Computed values

We ran r2SCAN on BaSrCrTaO6 (F-43m, No. 216) (at a pressure of 6 GPa) (remark: not the ground state) and found that its magnetization M is 0.30 Bohr magnetons per atom.
We ran optB86b-vdW on MnVCo6In4 (C2/m, No. 12) and found that its magnetization M is 0.52 Bohr magnetons per atom.
We ran HSE06 on Fe2Co3Ge (P-3m1, No. 164) (uniaxial [0001] strain of -3%) and found that its magnetization M is 1.83 Bohr magnetons per atom.
We ran r2SCAN on Ta2Mn3Si (R-3m) and found that its magnetization M is 0.67 Bohr magnetons per atom.
When MnRh2Ti (Fm-3m, No. 225) (with the lattice vectors of MnRh2Ga) is calculated with r2SCAN, the magnetization M is 1.23 Bohr magnetons per atom.
When Cd3Mn2SeTe4 (I-4m2, No. 119) is calculated with LDA+U+SOC (remark: not the ground state), the magnetization M is 1.00 Bohr magnetons per atom.
We ran TM on KFeO6Cl (P312, No. 149) and found that its magnetization M is 0.22 Bohr magnetons per atom.
When Mn2CoAl (F-43m) is calculated with mBJ, the magnetization M is 1.97 Bohr magnetons per atom. In the lab, it shows a saturation moment per atom of 0.5 μB (polycrystal, 5 K, SQUID magnetometry).